r2SCAN predicts that GaNi$_{14}$Cr in P4/mmm, no. 123 has a formation energy per atom of -0.05 eV/atom.
r²SCAN+U gives double perovskite barium manganese tungstate a formation energy per atom of -2.79 eV/atom.
HSE06 predicts that Al$_8$Ga$_2$AgTlS$_{16}$ in I-4m2, no. 119 has a formation energy per atom of -1.02 eV/atom.
r2SCAN gives Nb5Mo4 in I4/mmm a formation energy per atom of -0.11 eV/atom.
r²SCAN+rVV10 gives Gd$_5$Sb$_3$ in P6$_3$/mcm, no. 193 a formation energy per atom of -1.12 eV/atom. In experiments on it, the formation enthalpy is -880 kJ/mol (powder, 300 K, calorimetry).
r²SCAN+U+rVV10 predicts that Cr$_8$Mg$_3$CuF$_{48}$ in P-1, no. 2 has a formation energy per atom of -2.50 eV/atom.
optB86b-vdW gives BiOS in I4/mmm a formation energy per atom of -0.91 eV/atom.
r²SCAN+rVV10 gives Cd$_{32}$Te$_{16}$Se$_{16}$I in I-42m, no. 121 (no spin) a formation energy per atom of -0.55 eV/atom.